Within HSE06@PBE, a sheet of GaSe in P-6m2 (2 layers) is found to have a calculated band gap of 2.2 eV. Experimentally, GaSe (single tetralayer (Se-Ga-Ga-Se), P-6m2) has an optical gap of 3.3 eV (monolayer, cathodoluminescence).

An ultrathin sheet of Hf6Te5SeS6 was studied in GGA-PBE (remark: doubtful: it includes the strain energy of another functional's geometry), where its energy of mixing from HfSeS and HfTeS as such sheets equals 0.481 meV/atom.

The (001) surface plane of rock-salt TiN in Fm-3m, #225 (6.4 Å thick layer) was studied in PET-OMAD-S (machine-learned potential), where its surface energy equals 1.4 J/m2.

Within r²SCAN, a neutral W vacancy defect in WP in P-6m2, #187 (supercell size: 36 atoms, chemical potential limit: P-rich) is found to have a formation energy of 0.1 eV.